Computed values

DFT-PBEsol predicts that FeCoSi4 (R-3m) (at 10 GPa) has a relative volume change of -4.596 %.
PBEsol+U predicts that Pb₂BiVO₆ (P4/mmm) (remark: not the ground state) has a N(E_F) of 0.056 states/eV per atom, a spin polarization ratio near the Fermi energy of 13.83 % and a maximum site-projected spin moment of 0.803 Bohr magnetons.
DFT-PBEsol gives Zn₂GaSc₃O₈ (Cm) (in the Zn₂GaAl₃O₈ lattice) a hole eff. mass (directional harmonic avg.) of 1.213 mₑ.
HSE03 predicts that KScF₄ (potassium scandium tetrafluoride) (I-4m2) (in the KGaF₄ lattice) has a calculated lowest direct band-gap energy E_dir of 8.297 eV.
DFT-PBEsol gives Sn₄As₃ (R-3m) ([1-100] axis strained uniaxially by +2.4%) a lattice parameter along the a axis of 4.151 Å, a cell parameter along the c axis of 35.59 Å, a mass density of 6.671 g/cm^3, a mean nearest-neighbour (NN) spacing of 2.805 Å, a minimum first-shell coordination distance d_min of Sn of 2.767 Å and a distance from tin to the furthest atom in its first coordination sphere of 3.023 Å. Measurements on unstrained Sn4As3 (laitakarite type, R-3m) find a = 4.09, c = 36.06 Å.
DFT-PBEsol gives HfSnO₄ (P-4m2) (at p = 15 GPa) a lattice parameter along the a axis of 3.496 Å, a cell parameter along the c axis of 5.130 Å, a mass density of 9.563 g/cm^3, a mean nearest-neighbour (NN) spacing of 2.018 Å, a minimum first-shell coordination distance d_min of O of 2.012 Å and a distance from oxygen to the furthest atom in its first coordination sphere of 2.025 Å.
DFT (LDA) predicts that WTaSiN (Pmm2) has an enthalpy of formation of -0.43 eV/atom.
DFT-PBEsol predicts that Bi2RuFeO6 (R3) (-0.5% biaxial strain in the (0001) plane) has a lattice parameter along the a axis of 5.590 Å, a cell parameter along the c axis of 13.41 Å, a mass density of 9.207 g/cm^3, a mean nearest-neighbour (NN) spacing of 2.065 Å, a minimum first-shell coordination distance d_min of Bi of 2.337 Å and a distance from bismuth to the furthest atom in its first coordination sphere of 2.416 Å.
SevenNet-l3i5 (machine-learned potential) gives HfSiO₄ (hafnium(IV) silicate) (Cmmm) an average volume per atom of 10.3 A^3/atom. Experimentally, HfSiO4 (I41/amd) has a volume of 10.73 Å³/atom (diffraction).
HSE06@PBE predicts that ordered WSe₁.₅S₀.₅ (Cm) has a calculated energy band gap of 1.31 eV.
DFT-PBEsol gives W₃Nb₂ (C2/m) an average volume per atom of 16.3 A^3/atom.
PBE0@PBE gives Ga₃P₂As (P-4m2) a calculated energy band gap of 2.71 eV.